Calculated properties

## AuTaN₂ (R3̄m)
r2SCAN+rVV10 results
volume per atom: 13.2 Å³/atom

## Pd₂ClF₃ (Pmn2₁)
r2SCANh results
volume per atom: 15.4 Å³/atom

## HfSeS (R-3m)
DFT-r2SCAN results
volume per atom: 25.6 Å³/atom

## CdClF (P4/nmm)
DFT-r2SCAN results
volume per atom: 17.2 Å³/atom

## ZrZnAl₂ (P4/mmm)
DFT-r2SCAN results
volume per atom: 16.7 Å³/atom

## AsO₂Cl₃ (Cc)
DFT-r2SCAN results
volume per atom: 25.7 Å³/atom

## NiCrSiO₅ (C2/c)
r2SCAN+U results
volume per atom: 10.1 Å³/atom

## LaIr₃B₂ (P6/mmm)
DFT-r2SCAN results
volume per atom: 13.9 Å³/atom
measured: volume = 13.82 Å³/atom (diffraction)

## Mn₂FeO₄ (Fd3̄m)
DFT-r2SCAN results
volume per atom: 10.7 Å³/atom

## BaCaMo₂O₈ (P3̄m1)
DFT-HSE06 results
volume per atom: 19.0 Å³/atom

## CuMn2Cl6 (C2/m)
r2SCAN+U+rVV10 results
volume per atom: 20.7 Å³/atom

## Fe₂VS₃ (C2/c)
DFT-r2SCAN results
volume per atom: 15.2 Å³/atom

## LiGaI₃ (P3̄1m)
r2SCAN+rVV10 results
volume per atom: 34.4 Å³/atom
measured: LiGaI3 (P21/m): volume = 34.32 Å³/atom (diffraction)

## SrCdBi (P-6m2)
DFT-r2SCAN results
volume per atom: 33.4 Å³/atom

## LaRhGe3 (I4mm)
DFT-r2SCAN results
volume per atom: 19.9 Å³/atom

## Cr4NiSb5 (C2)
DFT-r2SCAN results
volume per atom: 20.4 Å³/atom

## Li₅Mn₇Ge₄ (P4̄3m)
DFT-PBE results
volume per atom: 13.0 Å³/atom

## K₄Ra₂SnAs₄ (P6₃cm)
r2SCAN+rVV10 results
volume per atom: 35.9 Å³/atom

## Fe3(PO4)2·8H2O (C2/m)
r2SCAN+U+rVV10 results
volume per atom: 8.1 Å³/atom
measured: volume = 8.38 Å³/atom (diffraction)

## Ca₂Pt₃O₈ (R3̄m)
DFT-PBE results
volume per atom: 13.6 Å³/atom
measured: volume = 13.13 Å³/atom (diffraction)

## Cs₄PTe (P3̄m1)
DFT-PBE results
volume per atom: 51.1 Å³/atom

## Li₂IrSi₃ (P6₃/mmc)
DFT-r2SCAN results
volume per atom: 14.1 Å³/atom

## NaBS₂O₈ (P2/c)
r2SCAN+rVV10 results
volume per atom: 12.4 Å³/atom

## CsTlHfF₆ (P3̄)
DFT-r2SCAN results
volume per atom: 18.5 Å³/atom